Computed values

According to PET-OMat-S+D3(BJ) (machine-learned potential), ScAuSi (space group F-43m) has a volume of 19.1 Å³/atom. As measured, ScAuSi (P-6m2) has a volume of 17.42 Å³/atom (diffraction).
At the DFT (r2SCAN) level, tetragonal MoTaW$_2$ (space group P4/mmm) shows a volume of 16.3 Å³/atom.
At the DFT-LDA level, epsilon-HfH2 (space group I4/mmm) (-1.6% biaxial strain in the (001) plane) shows a volume of 8.2 Å³/atom. Experimentally, unstrained HfH2 (I4/mmm) has a volume of 8.79 Å³/atom (diffraction).
At the DFT (r2SCAN) level, trigonal Zr$_2$TiN$_3$ (space group P$\bar{3}$m1) shows a volume of 11.2 Å³/atom.